[PBEsol] ZrCuSiP (P4/nmm): density of states within about 0.2 eV of the Fermi energy = 0.168 states/eV per atom
[WC] CsRbS (R-3m): calculated energy gap = 2.02 eV
[PBEsol] Na3MnH6 (R-3), -3.6% (11-20) biaxial strain, out-of-plane dimension fixed: largest single-site spin moment (m_max) = 1.656 μ_B, strain energy = 7.343 meV/atom, average of the two in-plane principal stresses (tension taken as positive) = -3.356 GPa
[HISS] Ga4AlSb5 (I-4) (remark: without LO-TO splitting): top zone-centre optical mode = 319 1/cm
[r2SCAN+D3(BJ)] Pt3TeSSe4 (P3m1), +2% (0001) biaxial strain, out-of-plane dimension fixed: lowest zone-center optical phonon frequency (negative if imaginary) = 23.10 1/cm
[PET-OMAD-S (machine-learned potential)] Al2NP (Pmc21): average volume per atom = 14.7 Å3/atom
[r²SCAN] Si6GeCSn4 (C2) (remark: without LO-TO splitting): top zone-centre optical mode = 566 1/cm
[r²SCAN] body-centered cubic molybdenum, uniaxially strained by +0.5% along [110]: density of states within about 0.2 eV of the Fermi energy = 0.569 states/eV per atom, mean Fermi speed = 8.390 10⁵ m/s, direction-averaged Drude plasma frequency = 8.639 eV, ρ0λ averaged over transport directions = 6.291 10⁻¹⁶ Ω m², strain energy = 0.422 meV/atom, uniaxial stress (tension positive) = 1.621 GPa [experimental value: Mo (Im-3m): product of resistivity and mean free path = 6.2 10⁻¹⁶ Ω m² (film, 295 K, by Fuchs' model, Fuchs-Sondheimer fit of resistivity against thickness); unstrained Mo (Im-3m): plasma energy = 7.2 eV (295 K, Drude fit)]
[LDA] Zr2TiNi (P4/mmm): E_form = -0.19 eV per atom
[HSEsol] CdPbAs2 (P-4m2): calculated energy gap = 0.00 eV
[vdW-DF3-opt1] Ca2CuGa (Fm-3m): density of states within about 0.2 eV of the Fermi energy = 0.641 states/eV per atom, mean Fermi speed = 5.750 10⁵ m/s
[mTASK] Ag2CuAsS4 (I-4): average electron effective mass = 0.22 m_0
[PBEsol] MgZr3N (Pmmm), -3.6% biaxial strain in the (100) plane, other dimensions held: lowest zone-center optical phonon frequency (negative if imaginary) = 145.5 1/cm
[r²SCAN] Sc4Sb2AsTe (Cmmm): average volume per atom = 24.2 Å3/atom
[SevenNet-l3i5 (machine-learned potential)] ZrIrLiAl (F-43m), in the unit cell of ZrIrCuAl (remark: without LO-TO splitting): top zone-centre optical mode = 346 1/cm
[PBEsol] Ti3Zn2Ga (P4/mmm): E_form = -0.33 eV per atom